DFT results

VASP (PBEsol with hybrid band edges) predicts that MoS2 doped to 10^18.35 cm⁻³ with arsenic and grown at 1000 °C with the anion chemical potential a fraction 1 of the way from the anion-poor to the anion-rich limit (remark: in holes, at the solubility limit) has a log₁₀(doping limit/cm⁻³) of 14.87. DFT-r2SCAN gives the lithium magnesium gallium oxide Li15Mg2Ga15O32 (R-3m, rhombohedral) an E_form of -2.22 eV per atom. DFT-r2SCAN gives dihafnium selenide (Hf2Se) (P6_3/mmc, hexagonal) a net magnetization of 0.00 Bohr magnetons per atom. learned potential, on a structure that it relaxed and DFT didn't gives the (0 0 1) face of intermetallic LiSrHfPd (P4/nmm, tetragonal) a MLIP adsorption energy of N (MLIP-relaxed structure, no DFT relaxation) of -1.56 eV. DFT-r2SCAN predicts that AgAuS2 (C2/m) has an E_form of -0.12 eV per atom. DFT-r2SCAN predicts that Y3PtTeI2 (R3m, rhombohedral) (wavelength: 633, thickness: 10) has a colour coordinate b* of -12, a C* value in CIELAB colour space of 21, a planar-surface αs of 61 %, a T_vis (daylight, 10 nm thick film) of 78 %, a bandwidth of hyperbolic dispersion of 0.00 eV and a variation of reflectance R with polarisation at 633 nm of 9 points. r²SCAN+rVV10 gives TlAl2AsS2 (P-4m2) a volumetric mass density of 4.79 g cm⁻³, a decomposition energy (negative if stable) of 75 meV/atom and an atomization energy per atom of 4.00 eV per atom. Our DFT code (r²SCAN) gives Cu2O, doped with 10^17.6 cm⁻³ Li, grown at 300 °C with anion share 1 and 10^0 bar of hydrogen, annealed at 300 °C (remark: hydrogen from H2 or its compound with the anion, whichever gives it the lower chemical potential; an upper limit) a log₁₀ of the concentration of compensating charges in cm⁻³ of 12. r²SCAN+rVV10 gives the (0001) face of zirconium nitride fluoride (ZrNF) (R-3m, rhombohedral) a surface energy of 0.16 J/m². DFT-r2SCAN predicts that ZrIr4AuAl2 (P4/mmm) has a net magnetization of 0.00 Bohr magnetons per atom. r²SCAN+rVV10 gives the lanthanum rhodium antimonide LaRhSb (Pnma, orthorhombic) a volume per atom of 23.2 A^3/atom. G0W0@r²SCAN gives trilithium tantalate (Li3TaO4) (I-43m, cubic) a lowest direct QP gap from one-shot GW starting from r2SCAN of 7.15 eV and an Eg,dir − Eg (G0W0 on r2SCAN) of 0.00 eV. In experiments on Li3TaO4 (alloy, Fm-3m), the smallest direct gap is 4.95 eV (diffuse reflectance).